Simulation summary

compound; symmetry; case; lab value; method; remark; result
BiNbSe4; P-6m2; -; -; PBE+D3(BJ); -; average DOS within approximately ±0.2 eV of the Fermi level 0.846 states/eV per atom
trigonal C1 Ga2 O1; P3m1; -; -; AM05; -; average DOS within approximately ±0.2 eV of the Fermi level 0.124 states/eV per atom
ZrTiSi4; F222; +3.38% shear strain between [010] and [100]; -; PBE; -; "average DOS within approximately ±0.2 eV of the Fermi level 0.366 states/eV per atom; energy difference ΔE with respect to the unstrained lattice 5.321 meV/atom; shear stress component 3.194 GPa"
cubic Ir1 Ni1; Pm3̄m; under 1.5 GPa pressure; -; PBE; -; "average DOS within approximately ±0.2 eV of the Fermi level 1.231 states/eV per atom; average electron speed at the Fermi level 3.916 10⁵ m/s"
orthorhombic Al3 Ni2 Pt1; Fmm2; -; -; optB88-vdW; -; average DOS within approximately ±0.2 eV of the Fermi level 0.395 states/eV per atom
CoAl2; Cmmm; -; -; PBE; -; "average DOS within approximately ±0.2 eV of the Fermi level 0.421 states/eV per atom; arithmetic mean of the Voigt and Reuss shear moduli 63.90 GPa; Hill Young's modulus EH 167.7 GPa; Poisson's ratio (Voigt–Reuss–Hill average) 0.312; vL (polycrystal) 6.933 km/s; polycrystalline shear wave velocity 3.626 km/s"
tetragonal Sn1 Th2; I4/mcm; -; -; PBEsol; -; "average DOS within approximately ±0.2 eV of the Fermi level 0.818 states/eV per atom; arithmetic mean of the Voigt and Reuss shear moduli 37.59 GPa; Hill Young's modulus EH 97.49 GPa; single-crystal elastic constant C11 117.1 GPa; single-crystal elastic constant C12 66.97 GPa; single-crystal elastic constant C13 59.30 GPa"
trigonal Co1 Ni2 Si6; P3̄m1; -; -; LDA; -; average DOS within approximately ±0.2 eV of the Fermi level 0.200 states/eV per atom
Al2NAs; P3m1; -; -; r²SCAN+SOC; doubtful: the k-mesh, or the interpolation on it, may be too coarse; average DOS within approximately ±0.2 eV of the Fermi level 0.227 states/eV per atom
trigonal Co3 Pd1 Pt2; P3m1; in the unit cell of Co₃PdNi₂; -; revPBE; -; "average DOS within approximately ±0.2 eV of the Fermi level 0.870 states/eV per atom; degree of spin polarisation around EF -58.00 %; largest single-site spin moment (m_max) 1.864 μB"
orthorhombic Mo1 Si2 Ti1; Pmc2₁; -; -; r2SCAN; -; average DOS within approximately ±0.2 eV of the Fermi level 0.708 states/eV per atom
trigonal Al2 Ni1; P3̄m1; -; -; LDA; -; average DOS within approximately ±0.2 eV of the Fermi level 0.419 states/eV per atom
rhombohedral Co3 Ni1 Si4; R3; ε_biax = +3% in the (0001) plane, all other strains zero; -; r2SCAN; -; average DOS within approximately ±0.2 eV of the Fermi level 0.402 states/eV per atom
hexagonal Mo1 N2 W1; P6̄m2; -; -; PBEsol; -; "average DOS within approximately ±0.2 eV of the Fermi level 0.541 states/eV per atom; average electron speed at the Fermi level 6.212 10⁵ m/s"
beta-Co; -; -; "Young's modulus = 199.7 GPa (β (fcc), 298 K), C11 = 225 GPa (298 K); Co (P63/mmc): shear modulus = 78.5 GPa (298 K)"; PBE; -; "average DOS within approximately ±0.2 eV of the Fermi level 1.192 states/eV per atom; average electron speed at the Fermi level 3.679 10⁵ m/s; degree of spin polarisation around EF -74.43 %; arithmetic mean of the Voigt and Reuss shear moduli 98.67 GPa; Hill Young's modulus EH 254.9 GPa; single-crystal elastic constant C11 282.4 GPa"
cubic Fe1 Ru1; Pm3̄m; -; -; r²SCAN+rVV10; -; "average DOS within approximately ±0.2 eV of the Fermi level 1.099 states/eV per atom; average electron speed at the Fermi level 3.147 10⁵ m/s; degree of spin polarisation around EF 64.56 %; largest single-site spin moment (m_max) 3.125 μB"